Simulation summary

At the HSE06+D3 level, rhombohedral PbZnTe2 (R3m) shows a volume of 35.2 Å3/atom.
According to GGA-PBEsol, cubic Nb7WCo16 (P-43m) has a volume of 12.2 Å3/atom.
At the r²SCAN level, orthorhombic PdPtS4 (Fdd2) shows a volume of 17.8 Å3/atom.
At the r²SCAN level, cubic BeHg3Te4 (P-43m) shows a volume of 31.8 Å3/atom.
At the GGA-PBEsol level, monoclinic Ga6PNAs3Sb (Pm) shows a volume of 20.8 Å3/atom.
At the HSE level, orthorhombic HfZr5AlAs2 (Amm2) shows a volume of 20.1 Å3/atom.
As measured, NiS2 (Pa-3) has a volume of 15.24 Å³/atom (135 K, diffraction). According to r2SCAN+rVV10, NiS2 (Pnnm) has a volume of 14.8 Å3/atom.
According to PET-MAD-S 1.6 (machine-learned potential), CuAg5As2S8 (C2) has a volume of 21.9 Å3/atom.